First-principles data

DFT (PBE) gives MnZn4S5 (P3m1) (P3m1 order with 10% unlike pairs) a density of 3.846 g/cm³, a mean distance to the nearest neighbour of 2.368 Å, a lattice constant a of 3.867 Å and a lattice constant c of 31.79 Å.

PBE+U gives monoclinic Mg₂Cr₃AlO₈ (C2/m, #12) a lattice constant a of 10.25 Å, a lattice constant b of 5.968 Å, a lattice constant c of 5.924 Å and a β of the conventional cell of 125.2 °.

MACE-MPA-0 (machine-learned potential) gives tetragonal Pt₂CuAl (P4/mmm, #123) (+1.5% uniaxial strain along [110]) a volume of 14.2 Å³/atom.

r2SCAN meta-GGA predicts that PdSe2 (Pa-3) has a density of states within about 0.4 eV of the Fermi level of 0.550 states/eV per atom.

RPBE gives NiSb2 (Pnnm) (-1.5% biaxial strain in the (010) plane) a theoretical band gap of 0.00 eV.

DFT-LDA gives rhombohedral C (R-3m, #166) (+0.5% uniaxial strain along [11-20]) a lowest optical phonon at the zone centre (negative if imaginary) of 21.05 cm⁻¹.

DFT (PBEsol) gives monoclinic Ga₂S₃ a volume of 21.2 Å³/atom. In the lab, Ga2S3 (Cc) shows a volume of 21.34 Å³/atom (294 K, diffraction).

DFT (PBE) gives NiMo2 (I4/mmm) (on the lattice of TiMo2) (remark: doubtful) a mean Fermi velocity of 1.946 10⁵ m/s.

DFT-LDA predicts that Lu2GaInO6 (P-6m2) has a mean electron mass of 0.34 m_e.

PBEsol+U gives rhombohedral ScBi₂FeO₆ (R3, #146) (-2% biaxial strain in the (0001) plane) a net moment of 0.50 μB/atom.

DFT (PBEsol) gives cubic ThPt₂ (Fd-3m, #227) an energy of formation of -1.01 eV/atom.

r2SCAN meta-GGA gives cubic BaMn₇O₁₂ (Im-3, #204) a largest spin moment on one atom of 3.890 μB.

BLYP gives LaOF (F-43m) a volume of 16.5 Å³/atom. Experimentally, LaOF (R-3m) has a volume of 15.96 Å³/atom (diffraction).

DFT (PBEsol) gives W2Ti2Si3Ge (Pmm2) (+1% biaxial strain in the (010) plane) a theoretical band gap of 0.00 eV.

r2SCAN meta-GGA gives monoclinic PtPdNi₂ (C2/m, #12) (+2% uniaxial strain along [100]) a net moment of 0.57 μB/atom.

DFT-LDA predicts that SnReS2Se2 (P3m1) has a density of states within about 0.2 eV of the Fermi level of 0.498 states/eV per atom.

DFT (PBEsol) predicts that orthorhombic La₂ScAl₃O₉ (Cmmm, #65) (at 4 GPa) has a theoretical band gap of 2.23 eV.

DFT (PBE) gives cubic ReTe₂ (Pa-3, #205) (+0.8% biaxial strain in the (110) plane) a net moment of 0.26 μB/atom.

GFN1-xTB (tight binding) predicts that trigonal Ge₂SiC (P3m1, #156) (at 0.5 GPa) has a theoretical band gap of 0.00 eV.

DFT (PBEsol) predicts that Na2HCl (R-3m) (+3% biaxial strain in the (0001) plane) (remark: without LO-TO splitting) has a top optical phonon of 631 cm-1.

DFT-LDA gives GaAlBAs3 (P3m1) a theoretical smallest direct gap of 0.324 eV.

PET-OMat-S (machine-learned potential) gives rhombohedral Sc₂InGa₂N₅ (R3m, #160) a bulk modulus of 188 GPa.

WC gives tetragonal K₂AuGaI₆ (P4/mmm, #123) (on the lattice of K2AuInI6) (remark: doubtful) a density of states within about 0.2 eV of the Fermi level of 0.138 states/eV per atom.

PET-OMat-S (machine-learned potential) gives monoclinic Hf₂TaNbC₄ (C2/m, #12) a shear modulus (Hill average) of 183.8 GPa, a Young's modulus (Hill average) of 447.1 GPa, a Poisson's ratio (Hill average) of 0.216, a longitudinal speed of sound in a polycrystal of 6.538 km/s, a transverse speed of sound in a polycrystal of 3.934 km/s and an elastic Debye temperature of 567.9 K.